DFT results

At the PBE+D3(BJ) level, trigonal H₂CdO₂ (P-3m1) (-2.4% biaxial strain in the (0001) plane) (remark: without LO-TO splitting) shows a top optical phonon of 3686 cm-1. In the lab, unstrained H2CdO2 (P-3m1) shows a highest zone-centre phonon of 3607 cm⁻¹ (powder, infrared absorption).
At the r²SCAN level, monoclinic Cu₂Te (C2/c) shows a computed smallest direct gap of 0.634 eV.
According to LDA, rhombohedral SbNi₂AlO₆ (R3) has a largest spin moment on one atom of 1.410 μB.
At the PBE+D3(BJ) level, trigonal SnZrSe₄ (P-3m1) shows a computed band gap of 0.20 eV.
According to LDA, monoclinic Ge₄SSe₃ (Pm) (-3% biaxial strain in the (001) plane, other dimensions held) (remark: doubtful: the gap is so narrow that the bands may be crossed or inverted) has a computed smallest direct gap of 0.471 eV.
According to PET-OMat-S (machine-learned potential), paraelectric LiNbO3 (R-3c) has a volume of 11.1 Å³/atom. When LiNbO3 (R-3c) is measured, the volume is 10.29 Å³/atom (diffraction).
According to PBE, orthorhombic CuSrO₂ has a longest distance from O to its first shell of neighbours of 1.998 Å.
According to PBEsol, tetragonal In₃O₄Br (P4/mmm) has a volume of 15.8 Å³/atom.